First-principles data

When cubic perovskite PbCsCl₃ is calculated with rVV10, the lattice constant a is 5.676 Å. In experiments on it, a = 5.605 Å (cubic).
We ran BEEF-vdW on ZnSc2S4 (Fd-3m) and found that its lattice constant a is 10.577 Å. As measured, ZnSc2S4 (Fd-3m) has a = 10.481 Å (cubic spinel, powder X-ray diffraction).
We ran r2SCAN0 on GdCd4O(BO3)3 (Cm) and found that its volume is 11.9 Å³ per atom. When it is measured, the volume is 12.04 Å³/atom (293 K, diffraction).
When W₂LuKO₈ (C2/c, #15) is calculated with PBE0, the formation energy is -2.57 eV per atom.